Ti8In(100) surface (space group No. 139), d_slab = 8.9 Å by r2SCAN meta-GGA -> surface energy 2.25 J/m²
Ga4B2As5Sb (space group P3m1) by r2SCAN meta-GGA -> formation energy -0.07 eV per atom
Ga4BP4Sb (space group No. 160) by MACE-MPA-0 (machine-learned potential) -> formation energy -0.13 eV per atom
A15 W, iron on a lattice site (Fe(W)) (12-fold site), 1 out of 32 by r2SCAN meta-GGA -> substitution energy 0.54 eV
Ba2Pt2Au2BiAsSb2 (space group Pm) by PET-OMat-S (machine-learned potential) -> volume 25.7 Å³ per atom
La8Rh5Co (space group No. 82), manganese dopant on a rhodium site (Mn(Rh)) (site 1 of 2), 1 out of 10 by r2SCAN meta-GGA -> density of states within about 0.4 eV of the Fermi level 0.645 states/eV per atom, spin polarisation near the Fermi level -8.57 %, net spin moment of the cell 3.647 μB, largest spin moment on one atom 4.106 μB
Ba2CoZnN (space group No. 123) by r2SCAN meta-GGA -> density of states within about 0.4 eV of the Fermi level 0.596 states/eV per atom
Rb4KI5 (space group No. 71), neutral iodine vacancy (V(I)) (site 3 of 3), 30-atom cell, chemical potentials of the pure elements by PET-OMat-S (machine-learned potential) -> formation energy 3.26 eV
Ru4Al7Sb (space group P-1), close pair by GAM (remark: doubtful: it includes the strain energy of another functional's geometry) -> interaction energy of the pair (negative for attraction) -0.165 eV
Pd5In2Ge(100) surface (space group No. 55), d_slab = 8.4 Å by DFT (PBEsol) -> density of states within about 0.2 eV of the Fermi level 0.393 states/eV per atom
InTe, neutral tellurium vacancy (V(Te)) in a sheet, supercell of 36 atoms, under indium-rich conditions by HSE06 hybrid DFT (remark: doubtful: it includes the strain energy of another functional's geometry) -> formation energy 1.63 eV
CaMgCu (space group No. 157), neutral interstitial calcium (Ca(i)), 27-atom cell, chemical potentials of the pure elements by DFT-LDA (remark: doubtful: it includes the strain energy of another functional's geometry) -> formation energy 1.32 eV
LiZrRhSn (space group F-43m), (110) surface, 9.0 Å film by r2SCAN meta-GGA -> electron affinity 3.08 eV
Li2TaO3(010) surface (space group No. 12), d_slab = 4.4 Å by DFT-LDA -> surface energy 2.39 J/m²
TiAu2Zn2 (space group Cmcm) by DFT (PBEsol) -> density of states within about 0.2 eV of the Fermi level 0.399 states/eV per atom
BaSrOsRhO6 (space group No. 146) by HSE06 hybrid DFT (remark: doubtful: it includes the strain energy of another functional's geometry) -> energy of mixing from Sr2OsRhO6 and Ba2OsRhO6 in the R-3 structure 9.955 meV/atom
Ag3Cu7(101) surface (space group No. 123), d_slab = 11.2 Å by vdW-DF2 -> work function 4.72 eV
Rh2Al3 (space group No. 164) by DFT (PBEsol) -> formation energy -0.81 eV per atom
double perovskite Ba2MoNiO6, neutral lithium interstitial (Li(i)), 40-atom cell, chemical potentials of the pure elements by r2SCAN+rVV10 (remark: not the ground state) -> formation energy 1.04 eV
CaLaRh2Sn4 (space group P-1) by DFT (PBEsol) -> density of states within about 0.4 eV of the Fermi level 0.422 states/eV per atom, highest zone-centre vibration of the computed cell 190.2 cm⁻¹, energy of mixing from CaRhSn2 and LaRhSn2 in the Cmcm structure 0.573 meV/atom
PbCd3S4(010) surface (space group No. 8), d_slab = 8.4 Å by DFT (PBEsol) -> surface energy 0.35 J/m²
HfRh2Ga (space group No. 139), ruthenium dopant on a rhodium site (Ru(Rh)), 1 out of 16 by DFT (PBEsol) -> density of states within about 0.4 eV of the Fermi level 0.282 states/eV per atom
CrMnSb2O8 (space group Cmmm), (010) surface, 9.9 Å film by DFT (PBEsol) (remark: not the ground state) -> magnetic moment 0.57 μB per atom
MgHfAs2 (space group No. 160) by r2SCAN-L -> density of states within about 0.2 eV of the Fermi level 0.201 states/eV per atom, mean Fermi velocity 5.416 10⁵ m/s
NbMoN2 (space group No. 51), neutral nitrogen vacancy (V(N)) (next to 2 Mo and 4 Nb), 32-atom supercell by DFT (PBEsol) -> density of states within about 0.4 eV of the Fermi level 0.420 states/eV per atom
Sc4HfAl2(0001) surface (space group No. 166), d_slab = 7.3 Å by r2SCAN+SOC -> density of states within about 0.2 eV of the Fermi level 1.476 states/eV per atom
FeCo2Al8 (space group No. 71), neutral cobalt vacancy (V(Co)), 33-atom supercell by DFT (PBEsol) (remark: not the ground state; doubtful) -> density of states within about 0.4 eV of the Fermi level 0.361 states/eV per atom, spin polarisation near the Fermi level -2.70 %, net spin moment of the cell 1.401 μB, largest spin moment on one atom 0.899 μB
Ti4Au4AlTl3 (space group No. 215) by HSE06 hybrid DFT -> shear modulus (Hill average) 42.85 GPa, Young's modulus (Hill average) 114.8 GPa, energy of mixing from TiAuAl and TiAuTl in the F-43m structure -6.293 meV/atom, Poisson's ratio (Hill average) 0.340, longitudinal speed of sound in a polycrystal 4.013 km/s, transverse speed of sound in a polycrystal 1.978 km/s
Sc3Ru3BP2 (space group No. 189) by DFT-LDA -> density of states within about 0.4 eV of the Fermi level 0.276 states/eV per atom
ZrS3 (space group P21/m), Ag substituting for Zr, 1 in 8 by r2SCAN+D3(BJ) (remark: doubtful: it includes the strain energy of another functional's geometry) -> substitution energy 7.51 eV
Zn4Se3Te (space group No. 121) by DFT (PBEsol) -> elastic constant C33 84.50 GPa, elastic constant C44 37.68 GPa, Poisson's ratio (Hill average) 0.306, longitudinal speed of sound in a polycrystal 4.228 km/s, transverse speed of sound in a polycrystal 2.237 km/s, elastic Debye temperature 259.6 K
ilmenite-type MgGeO3 (space group R-3), As substituting for Ge, 1 in 8 by HSE06 hybrid DFT -> calculated widest gap near the Fermi level 3.401 eV, calculated gap between filled and empty levels 1.250 eV, net spin moment of the cell 1 μB, largest spin moment on one atom 0.259 μB; vs observed: undoped MgGeO3 (Pbca): optical gap 5.68 eV (polycrystal, 295 K, diffuse reflectance)